We ran LDA on Ti2CSn MAX phase (uniaxially strained by +2% along [0001]) and found that its N(E) within ~0.2 eV of EF is 0.473 states/eV per atom, its strain energy Es is 4.207 meV atom⁻¹ and its uniaxial tensile stress (negative in compression) is 4.734 GPa.

When PtRhCu6 in P-6m2 is calculated with MACE-MPA-0 (machine-learned potential), the minimum optical phonon frequency ω_min at the Γ point (imaginary modes negative) is 71.51 cm⁻¹.

We ran r²SCAN on hexagonal MoVN2 in #187 (keeping the NbVN2 lattice) and found that its ρph(300 K) in the ab plane is 14.20 μΩ·cm, its c-axis ρe-ph at room temperature is 201.7 μΩ·cm, its electron-phonon coupling strength λ is 0.356 and its electron MFP at room temperature is 6.194 nm.

In the lab, LiCl (Fm-3m) shows a band gap of 9.4 eV (rock salt, mostly low-temperature values). We ran GW (G₀W₀@PBE) on B1 lithium chloride and found that its theoretical energy gap is 9.16 eV.

Experimentally, unstrained Mg2Si (Fm-3m) has a volume of 21.34 Å³/atom (diffraction). We ran r²SCAN on cubic magnesium silicide (+0.5% (110) biaxial strain) and found that its mean atomic volume is 21.3 Å3/atom.

In the lab, unstrained ZnGeN2 (Pna21) shows a volume of 11.40 Å³/atom (diffraction). When ZnGeN2 in R-3m (-2.4% biaxial strain in the (0001) plane) is calculated with RPBE, the mean atomic volume is 9.8 Å3/atom.

We ran GFN1-xTB (tight binding) on cubic NiSi2 (nickel disilicide) in #225 (remark: without LO-TO splitting) and found that its maximum zone-center phonon frequency (no LO-TO splitting) is 184 cm⁻¹.

We ran PBEsol on rock-salt ScS in Fm-3m (at 5 GPa) and found that its bulk modulus K is 132 GPa.